compound, space group, case, functional, volume [Å^3/atom], observed
ZrV3P2, I4mm, -, PBEsol, 13.8, -
Pb4CdSe2Te3, R3m, -, MACE-MPA-0 (machine-learned potential), 31.8, -
SrMg2TeO6, R-3, -, r2SCAN, 12.7, -
LiMgHgSb, F-43m, -, LDA, 20.5, -
Rh2Cu3, I4/mmm, under an applied pressure of 4 GPa, PET-OMat-S (machine-learned potential), 12.6, -
VAu4, C2/m, -, PBEsol, 16.4, -
Rh2PtCuAl4, C222, -, r2SCAN, 13.6, -
Ge3C, R-3m, +2.4% (0001) biaxial strain, PBEsol, 17.9, -
InCu, P63/mmc, -, SOGGA, 18.1, -
Al3NPAs, Imm2, under an applied pressure of 2.5 GPa, PET-MAD-S 1.6 (machine-learned potential), 16.8, -
half-Heusler TiCoAs, -, -, PBEsol, 14.2, -
trigonal silver fulminate (AgNCO), R-3, under an applied pressure of 12 GPa, PBEsol, 12.3, AgNCO (R-3) at ambient pressure: volume 16.27 Å³/atom (diffraction)
Al5P4As, I-4, under an applied pressure of 2 GPa, GFN1-xTB (tight binding), 20.9, -
Mg2Y6Ga3Si, I4mm, -, r2SCAN, 24.0, -
Mo2ZnC, P-6m2, -, HSE06, 12.9, -
ZnTa2N4, Fd-3m, -, MACE-MPA-0 (machine-learned potential), 12.0, -